First-principles data

Calculations on substitutional P on the O site (PO) in rhombohedral Rb2CdSe2O6 in R-3m, no. 166 (1-in-24 replacement) with HSE06 yield a calculated largest spacing between adjacent energy levels near the Fermi level of 2.202 eV, a calculated HOMO-LUMO energy gap ΔEHL of 1.785 eV, a total spin moment per cell of 1 Bohr magnetons and a maximum site-projected spin moment of 0.441 Bohr magnetons. When undoped Rb2CdSe2O6 (R-3m) is measured, the band gap is 4.75 eV (powder, UV-vis diffuse reflectance).
With PBEsol, we obtain for the (10-11) surface of rhombohedral Ta6Ru7 in R-3m, no. 166 (film thickness 13.1 Å) a density of electronic states g(E) within roughly 0.2 eV on either side of the Fermi level of 0.970 states/eV per atom.
Calculations on the (110) surface of Cs3Au2Br in P4/mmm (5.9 Å film) with HSE06 yield a calculated direct gap Eg,dir of 2.775 eV.
With OFR2, we obtain for orthorhombic Zr3Se2 in Fmmm, no. 69 a density of electronic states g(E) within roughly 0.4 eV on either side of the Fermi level of 0.488 states/eV per atom.
With HISS, we obtain for orthorhombic MnB4 in Pnnm, no. 58 a volume per atom of 7 Å³/atom. Measurements on MnB4 (C2/m) find a volume of 7.33 Å³/atom (diffraction).
Calculations on CuTeSe in P213 with rev-vdW-DF2 yield a density of electronic states g(E) within roughly 0.4 eV on either side of the Fermi level of 0.616 states/eV per atom.
With PBEsol, we obtain for Mg8Pd2Sn3 in Cmmm a θD^el of 262.9 K.
Calculations on substitutional Si on the Al site (SiAl) (site 3 of 5) in tetragonal Sr2MgAl7 in P-4m2, no. 115 (1-in-28 replacement) with r2SCAN yield a ΔE_sub of 0.4 eV.
Calculations on tetragonal CuBO2 in I-42d, no. 122 with HSE06 yield a calculated band gap of 2.9 eV.
With MACE-MPA-0 (machine-learned potential), we obtain for orthorhombic Rb8Na4Bi3As in Imm2, no. 44 an incompressibility of 10 GPa.
With HSE06, we obtain for the (1 1 0) surface of tetragonal MgY2Ag in P4/mmm, no. 123 (film thickness 7.8 Å) a density of electronic states g(E) within roughly 0.2 eV on either side of the Fermi level of 0.957 states/eV per atom.
Calculations on the (1 0 0) surface of monoclinic Cu8Al3 in C2/m, no. 12 (film thickness 4.0 Å) with r2SCAN yield a nearest-neighbor distance averaged over all atoms of 2.470 angstrom, an extent of the slab's atomic coordinates along the surface normal of 3.098 angstrom and a minimum distance between any two atoms of 2.434 angstrom.
With HSE06, we obtain for the (1 1 0) surface of monoclinic VNbO4 in C2/c, no. 15 (film thickness 8.8 Å) a valence band maximum below the vacuum level of 5.9 eV.
Calculations on Li6TaBiO8 in Fmm2 with HSE06 yield a mixing enthalpy with respect to I-43m Li3BiO4 and I-43m Li3TaO4 of 0.091 meV per atom.
Calculations on the (0 0 1) surface of tetragonal Nb2Sn in I4/mmm, no. 139 (film thickness 13.6 Å) with PBEsol yield a work function Φ of 3.8 eV.
Calculations on Cu2MoSe4 in P-42m with HSE06 yield a calculated direct gap Eg,dir of 1.828 eV.
With PBEsol+DMFT, we obtain for cubic LiTiIrSn in F-43m, no. 216 a largest local d moment surviving at long times in the paramagnet of 0.053 Bohr magnetons and a highest instantaneous on-site magnetic moment of the d electrons of 1.605 Bohr magnetons.
With PET-OMat-S (machine-learned potential), we obtain for a neutral Hf vacancy (next to 4 C and 2 N) in Hf5CN4 in I4/mmm (50-atom cell, from the pure elements) a defect formation enthalpy ΔHf of 4.8 eV.
With PET-OMat-S+D3(BJ) (machine-learned potential), we obtain for the (1 0 0) surface of tetragonal BeCdSn2As4 in I-4, no. 82 (film thickness 5.8 Å) a specific surface energy of 0.8 J/m².
With LDA, we obtain for Ca3Pt2Rh2Ge4 in Immm a density of electronic states g(E) within roughly 0.4 eV on either side of the Fermi level of 0.411 states/eV per atom.
With r2SCAN, we obtain for neutral antisite Zr on the Ga sublattice (ZrGa) (11-fold site) in tetragonal ZrMnGa5 in P4/mmm, no. 123 (28 atoms per supercell) an average outward relaxation of the first-neighbor shell around the defect of 0.019 angstrom and a greatest distance moved by any host atom of 0.155 angstrom.
With PBEsol, we obtain for MgLa2Ni4Ge3 in P-4m2 a density of electronic states g(E) within roughly 0.4 eV on either side of the Fermi level of 0.719 states/eV per atom.
Calculations on substitutional Bi on the S site (BiS) (4-fold site) in trigonal AgAlS2 in P3m1, no. 156 (12.5% Bi doping) with PBEsol (remark: doubtful) yield a total spin moment per cell of 0.165 Bohr magnetons and a maximum site-projected spin moment of 0.039 Bohr magnetons.
Calculations on tetragonal Ti4Ru5Al in P4/mmm, no. 123 with HSE12s yield a c33 of 484.8 GPa, a c44 of 106.2 GPa and a VRH Poisson's ratio of 0.271.
Calculations on substitutional vanadium on the Ti site in tetragonal Ti4N5 in I4/m, no. 87 (1-in-16 replacement) with r2SCAN yield a unit-cell edge length a of 6.653 angstrom, a c of 4.125 angstrom, an average distance from the impurity site to the 6 nearest atoms of 2.074 angstrom and a lattice volume change on a per-atom basis of -0.322 %.
Calculations on the (0 0 1) surface of monoclinic FeNb2O6 in C2/m, no. 12 (film thickness 17.9 Å) with r2SCAN+rVV10 yield a calculated band gap of 0.7 eV. In experiments on bulk FeNb2O6 (columbite, Pbcn), the band gap is 2.08 eV (Fe2+ to Nb5+ charge transfer).
Calculations on the (1 1 0) surface of cubic ZrCoNiSn in F-43m, no. 216 (film thickness 4.4 Å) with r2SCAN yield a specific surface energy of 1.5 J/m².
Calculations on the (10-10) surface of hexagonal Ca2Au3Zn6 in P-62m, no. 189 (film thickness 6.6 Å) with HSE06 yield a work function Φ of 3.6 eV.
Calculations on the (11-20) surface of rhombohedral Ti2V2CN3 in R-3m, no. 166 (film thickness 4.4 Å) with LDA yield a density of electronic states g(E) within roughly 0.2 eV on either side of the Fermi level of 0.626 states/eV per atom.
With LDA, we obtain for an atomically thin sheet of trigonal InSbSSe2 in P3m1, no. 156 (layer count 1) (remark: doubtful) a valence band maximum below the vacuum level of 5.3 eV.
With r2SCAN, we obtain for substitutional Fe on the Mo site (FeMo) in tetragonal TaMo2 in I4/mmm, no. 139 (1-in-18 replacement) a density of electronic states g(E) within roughly 0.4 eV on either side of the Fermi level of 0.501 states/eV per atom, a spin polarisation near the Fermi level of 12.07 %, a total spin moment per cell of 1.376 Bohr magnetons and a maximum site-projected spin moment of 2.437 Bohr magnetons.
Calculations on substitutional Ga on the In site (GaIn) (site 1 of 4) in a sheet of ordered InSe0.75S0.25 (6.25% Ga doping) with HSEsol+SOC yield a calculated largest spacing between adjacent energy levels near the Fermi level of 2.239 eV and a calculated HOMO-LUMO energy gap ΔEHL of 2.239 eV.